Computed values

HfPtZn2 intermetallic (space group F-43m, cubic)
functional: r2SCAN meta-GGA
bulk modulus B: 157 GPa

ZnS2O6F2 (space group R-3, rhombohedral)
functional: r2SCAN meta-GGA
formation energy from the elements: -1.65 eV atom⁻¹

NbTeSe (space group R3m, rhombohedral)
functional: r2SCAN+rVV10
remark: the magnetic order is undecided
magnetic moment: 0.28 μB per atom

tetragonal calcium titanate
functional: r2SCAN meta-GGA
remark: no self-trapped carrier was found
electron self-trapping energy: 0.00 eV

hafnon (hafnium silicate)
functional: SCAN
cell volume per atom: 10.7 A^3/atom
measured: volume 10.73 Å³/atom (diffraction)

magnesium mercury cadmium selenide Mg2Hg2CdSe5 (space group I-4m2, tetragonal)
functional: r2SCAN+rVV10
magnetic moment: 0.00 μB per atom

nickel platinum silicide Ni7PtSi8 (space group P-1, triclinic), interstitial B atom (B_i)
functional: r2SCAN meta-GGA
relaxation volume Ω_rel of an interstitial boron atom: 9.2 Å3
change in total cell magnetisation on addition of one boron atom: 0.00 μB

GaPb4 intermetallic (space group I4/m, tetragonal), interstitial H atom (H_i)
functional: r2SCAN meta-GGA
change in total cell magnetisation on addition of one hydrogen atom: 0.00 μB

TiWAl6 (space group P4/mmm), (111) surface
functional: r2SCAN meta-GGA
E_vac − E_F: 4.26 eV

scandium fluoride (space group P6/mmm, hexagonal)
functional: r2SCAN meta-GGA
bulk modulus B: 72 GPa
measured: ScF3 (Pm-3m): bulk modulus 60 GPa (powder, high-pressure diffraction in silicone oil)

zirconium titanium carbide ZrTiC (space group Imma, orthorhombic)
functional: r2SCAN meta-GGA
density: 5.43 g cm⁻³
decomposition energy (negative if stable): 34 meV/atom
E_coh: 6.71 eV atom⁻¹
density of states at the Fermi level: 0.34 per eV per atom

Th(SeO3)(SeO4) (space group P21/c)
functional: r2SCAN meta-GGA
bulk modulus B: 69 GPa